DFT results

Crystal	Space group	System	Theory	Volume [Å³/atom]	lab value
HfSeH2	R3m	-	PET-OMAD-S (machine-learned potential)	11.6	-
Sc2FeAuC	P4/mmm	pressure: 4 GPa	r²SCAN	14.8	-
ZnMoO4	I41/a	-	GGA-PBEsol	11.1	ZnMoO4 (P-1): volume = 14.27 Å³/atom (diffraction)
Bi2O2Se	I4/mmm	(110) plane strained biaxially by +3%	r²SCAN	19.5	unstrained Bi2O2Se (I4/mmm): volume = 18.49 Å³/atom (diffraction)
AgCuIn2Se4	I-4	-	GGA-PBEsol	25.6	-
Sr2Sc	I4/mmm	-	LDA	35.9	-
HgPbSe2	P-4m2	+1% biaxial strain in the (110) plane	mBEEF	34.8	-
Ag2ScInS4	I-4	-	r²SCAN+D3(BJ)	24.0	-
LiBSiO4	I-4	-	PBEsol+D3(BJ)	9.4	volume = 9.29 Å³/atom (diffraction)
ZrCu2Ni2Ga	Imm2	-	SOGGA	12.9	-
Co2GaGe2	P-3m1	-	BLYP	15.0	-
HfTi3Mo2Pt2	I4mm	(110) plane strained biaxially by -1.2%	PET-OMat-S (machine-learned potential)	16.2	-